HSEsol run on Ca3Ga2Ge2 (Immm, orthorhombic), (100) slab, thickness t = 10.1 Å (remark: doubtful: it includes the strain energy of another functional's geometry) finished: surface energy σ = 1.18 J/m^2
HSEsol run on Se4SnZn2 (P-42m, tetragonal) finished: median optical excitation energy = 5.750 eV
r²SCAN+rVV10 run on AsO6PbV (P312, trigonal), neutral vacancy on the O sublattice, supercell size: 27 atoms, reference: pure elements finished: E_f = 2.24 eV
GGA-PBEsol run on Ag2BaSe3SnTe (P1, triclinic) finished: atomic volume = 28.4 Å3/atom
r2SCAN meta-GGA run on MoSe4Sn (Cm, monoclinic), atomically thin sheet, 2 layers thick finished: workfunction = 5.55 eV
GGA-PBEsol run on FeIr4Ta3 (Cmmm, orthorhombic) finished: DOS near EF (about ±0.4 eV) = 0.707 states/eV per atom, spin polarisation near the Fermi level = -0.85 %, maximum spin magnetic moment on a single atom = 1.122 μB
GGA-PBEsol run on Mg2Pd2Ag3Au9 (C2) finished: atomic volume = 16.5 Å3/atom
GGA-PBEsol run on In4GaP4Sb (Imm2), (010) surface, 4.2 Å film finished: mean nearest-neighbour (NN) spacing = 2.464 angstrom, film thickness t from the outermost nuclear positions = 5.263 angstrom, minimum nearest-neighbour distance = 2.288 angstrom
HSE06+D3 run on Li4H16As3PC4O12 (P1) finished: crystallographic density Dx = 2.191 g/cm3, mean nearest-neighbour (NN) spacing = 1.308 angstrom, a-axis lattice constant = 4.615 angstrom, b lattice parameter = 9.419 angstrom, unit-cell edge length c = 9.476 angstrom, average bond length from P to its 4 closest atoms = 1.596 angstrom
HSE06 hybrid DFT run on AuMnZn2 (I-4m2, tetragonal), (100) slab, thickness t = 4.0 Å (remark: doubtful: it includes the strain energy of another functional's geometry) finished: surface energy σ = 1.04 J/m^2
r2SCAN meta-GGA run on 1T-TiS2 (P-3m1), Ir substituting for Ti, 1 in 9 (remark: doubtful: it includes the strain energy of another functional's geometry) finished: substitution energy E_sub = 3.79 eV
PBEsol+DMFT run on CoIrScSn (F-43m, cubic) finished: max. long-lived d moment (PM state) = 0.885 μB, largest instantaneous d-electron local moment = 1.551 μB, effective mass enhancement = 2.809
rMS-RPBEl run on AuPt6Rh (P4/mmm, tetragonal), Au-site Hg, 1/4 substitution finished: DOS near EF (about ±0.4 eV) = 1.401 states/eV per atom
HSE06+D3(BJ) run on La2SSeTe4 (Amm2, orthorhombic) finished: calculated band gap Eg = 0.00 eV
SevenNet-0 (machine-learned potential) run on GeO8Pt2Sn (Immm, orthorhombic) (remark: doubtful: the cell and its end members may not have kept one structure) finished: mixing energy relative to SnPtO4 and GePtO4 in the Cmmm structure = 7.890 meV atom⁻¹
PBEsol+D3(BJ) run on In2Te (C2/m, monoclinic) finished: DOS near EF (about ±0.2 eV) = 0.412 states/eV per atom
HSE06 hybrid DFT run on BrH2ISr2 (P4mm, tetragonal), I-site Se, 1/8 substitution finished: calculated maximum gap around the Fermi energy = 2.974 eV, calculated gap between the highest occupied and lowest unoccupied levels = 1.589 eV, total magnetic moment per cell = 1 μB, maximum spin magnetic moment on a single atom = 0.689 μB
vdW-DF-C09 run on Se4TiZr (P2/m, monoclinic), Ti-site Al, 1/4 substitution finished: DOS near EF (about ±0.4 eV) = 0.227 states/eV per atom
PET-OMAD-S (machine-learned potential) run on AsIn3PSb (P-4m2, tetragonal), neutral In self-interstitial, supercell size: 24 atoms, reference: pure elements finished: E_f = 1.46 eV
r2SCAN meta-GGA run on spinel Sn3N4 (Fd-3m) finished: Vickers hardness (empirical model) = 16.21 GPa, vL (polycrystal) = 6.682 km/s, shear sound speed (polycrystalline) = 3.809 km/s, θD from elastic constants = 533.1 K [experimental value: Vickers hardness = 11 GPa (load 1 N)]
r2SCAN meta-GGA run on CdHg2S3 (I-4m2, tetragonal) finished: atomic volume = 25.8 Å3/atom
rSCAN run on NaMnO4 (P21/c), neutral Na vacancy, 24-atom cell finished: total magnetic moment per cell = 1 μB, maximum spin magnetic moment on a single atom = 0.257 μB
PET-OMAD-S (machine-learned potential) run on Al8LaSc3 (P3m1, trigonal), neutral La on the Sc site (next to 12 Al, 3 La and 1 Sc), supercell size: 36 atoms, reference: pure elements finished: E_f = -0.03 eV
r2SCAN meta-GGA run on S4V3 (C2/m, monoclinic), (110) slab, thickness t = 15.3 Å (remark: not the ground state; doubtful: it includes the strain energy of another functional's geometry) finished: surface energy σ = 0.78 J/m^2
r2SCAN meta-GGA run on GaIr2W (P4/mmm, tetragonal), (110) slab, thickness t = 10.0 Å finished: surface energy σ = 2.66 J/m^2
GGA-PBEsol run on CaMgYZn (P4mm, tetragonal), (110) slab, thickness t = 7.6 Å finished: workfunction = 3.19 eV
HSE06 hybrid DFT run on La2Mg (Cmcm, orthorhombic), (001) slab, thickness t = 5.7 Å (remark: doubtful: the cells may differ in a second way, such as a distortion that only some of them made, so their differences needn't come from the stated change) finished: workfunction = 3.18 eV
MS-B86bl run on HfZrTi2N4 (P4mm) (remark: doubtful: it includes the strain energy of another functional's geometry) finished: enthalpy of formation = -1.61 eV per atom
r2SCAN meta-GGA run on As2BaRu2, film, in (101) orientation,, ca. 8 Å thick, in the ordered crystal's own setting, outermost As sites occupied by Bi finished: workfunction = 4.18 eV
DD-PBE0 run on chalcopyrite AgAlS2, Al-site Pb, 1/8 substitution (remark: doubtful) finished: total magnetic moment per cell = 0.500 μB, maximum spin magnetic moment on a single atom = 0.065 μB
DFT-LDA run on CoPTe (P213, cubic) (remark: doubtful: it includes the strain energy of another functional's geometry) finished: enthalpy of formation = -0.32 eV per atom
r2SCAN meta-GGA run on GaAl7As4Sb4 (R3m), Sn substituting for Sb (site 2 of 4), 1 in 12 finished: substitution energy E_sub = 0.95 eV